Computed values

According to PET-OMAD-S (machine-learned potential), a substitutional Hf impurity at the W site (Hf_W) in NbWCN (P3m1) (sublattice concentration 1/9) has a substitution energy E_sub of -2.61 eV.

At the PET-OMat-S (machine-learned potential) level, the (11-20) facet of ordered Sn0.25Si0.75 (R3m) (d_slab = 4.1 Å, hydrogen termination) shows a surface formation energy with respect to the bulk and H2 molecules of 0.071 J/m^2.

According to PBE, a substitutional Ge impurity at the Al site (Ge_Al) (site 4 of 4) in ordered Al0.875In0.125P0.75As0.25 (C2) (sublattice concentration 1/14) has a cell parameter a of 23.09 Å, a lattice parameter b of 5.641 Å, a unit-cell edge length c of 5.635 Å, an average distance from the dopant site to its 4 nearest neighbors of 2.483 Å and a change in cell volume per atom of 0.589 %.

At the PBE level, ordered Cs0.5Rb0.5GaS2 (C2) shows a formation energy per atom of -1.05 eV per atom.

According to LDA, the (010) facet of nickel monosilicide (Pmmn) (film thickness 14.7 Å) has a calculated E_g of 0.00 eV. Experiment gives bulk NiSi (Pnma) a band gap of 0 eV (a metal, no gap).

At the PBEsol level, the (110) surface of CdSe (Fm-3m) (8.0 Å film) shows a work function Φ of 5.02 eV.

At the AM05 level, the (11-20) surface of hexagonal CsMgCl3 (P63/mmc) (11.2 Å film) (remark: doubtful: it includes the strain energy of another functional's geometry) shows an E_surf of 0.15 J/m^2.

At the r2SCAN level, a substitutional Ag impurity at the Au site (Ag_Au) in AuLi3 (Fm-3m) (sublattice concentration 1/8) (remark: doubtful: it includes the strain energy of another functional's geometry) shows a substitution energy E_sub of 1.13 eV.

According to CHGNet 0.3.0 (machine-learned potential), the (110) facet of CoAl3 (P4/mmm) (film thickness 3.9 Å) has an E_surf of 0.97 J/m^2.

According to LDA, IrPd3 (P-3m1) has a cell parameter a of 2.712 Å, a unit-cell edge length c of 8.881 Å, a calculated density of 15.02 g/cm3, a mean nearest-neighbor separation of 2.697 Å and a shortest interatomic distance d_min of 2.692 Å.

At the PET-OMat-S (machine-learned potential) level, Ir4Ni2Pd2Ge3Si5 (Pm) shows a Hill shear modulus of 67.99 GPa, an E_VRH of 179.5 GPa, a frequency of the highest optical mode at Γ in the computed cell of 390.1 cm^-1 and a ΔE_mix vs. Pm Ir4Ni4Ge3Si5 and Pm Ir4Pd4Ge3Si5 of 6.912 meV atom⁻¹.

According to LDA, the (110) surface of IrNi2Cu (Pmmm) (8.5 Å film) has a density of states N(E) averaged over approximately E_F ± 0.2 eV of 1.679 states/eV per atom, a degree of spin polarisation around E_F of -14.41 % and a maximum site-projected spin moment of 0.300 μB.

At the revPBE level, the (010) facet of Mn2CoNiP2 (P21/m) (film thickness 3.4 Å) shows a density of states N(E) averaged over approximately E_F ± 0.2 eV of 0.658 states/eV per atom, a degree of spin polarisation around E_F of -20.20 % and a maximum site-projected spin moment of 3.183 μB.

At the PBE level, the (010) facet of copper indium telluride (C2/m) (film thickness 4.1 Å) shows a calculated E_g^dir of 1.734 eV. In the lab, bulk CuInTe2 (chalcopyrite, I-42d) shows a band gap of 1.01 eV.

According to rSCAN, a substitutional Pb impurity at the Sb site (Pb_Sb) (site 2 of 2) in a sheet of GST124 (doped with 25% lead) (remark: doubtful) has a work function Φ of 5.11 eV.

According to PBEsol, spinel zinc thiochromite (Fd-3m) has a maximum site-projected spin moment of 2.719 μB.